{"formula": "Ca3SeO6", "sg": "R-3", "xc": "DFT (PBEsol)", "elastic modulus C13 [GPa]": 63.74, "elastic modulus C33 [GPa]": 211.9, "elastic modulus C44 [GPa]": 49.73, "polycrystalline Poisson's ratio ν (Hill average)": 0.295, "speed of sound (longitudinal, polycrystalline) [km/s]": 6.971, "polycrystalline shear wave velocity [km/s]": 3.757}
{"formula": "Sn3Ge7Pb2", "sg": "Cm", "xc": "DFT (PBEsol)", "cell volume per atom [Å³/atom]": 28}
{"formula": "GdRuGe2", "sg": "P21/m", "xc": "PBEsol+SOC", "theoretical band gap [eV]": 0.0}
{"formula": "Ba3SrNb2O9", "sg": "P-3m1", "xc": "vdW-DF2", "theoretical band gap [eV]": 2.9}
{"formula": "Sc4RhCu2In", "sg": "R-3m", "case": "16 GPa", "xc": "DFT (r2SCAN)", "relative change in volume ΔV/V0 [%]": -11.76}
{"formula": "Ir2Ni", "sg": "P-3m1", "case": "-0.75% (11-20) biaxial strain", "xc": "vdW-DF2", "N(E) within ~0.2 eV of EF [states/eV per atom]": 1.258, "average vF [10⁵ m/s]": 4.103}
{"formula": "MgCdZnSe3", "sg": "P63mc", "case": "at 3 GPa", "xc": "SCAN0", "strong optical absorption onset E_onset at 10 μm⁻¹ [eV]": 4.451, "R(589 nm) [%]": 15.15, "real part of the complex refractive index at 589 nm": 2.274, "extinction coefficient at 589 nm": 0.000, "real part of the complex refractive index at 193 nm": 2.903, "extinction coefficient at 193 nm": 1.186}
{"formula": "TiMnO3-II", "experimental value": "ordered moment 3.9 μB (for Mn, at 2 K, by neutron diffraction)", "xc": "DFT (PBEsol)", "remark": "not the ground state", "maximum local spin moment [μ_B]": 3.917}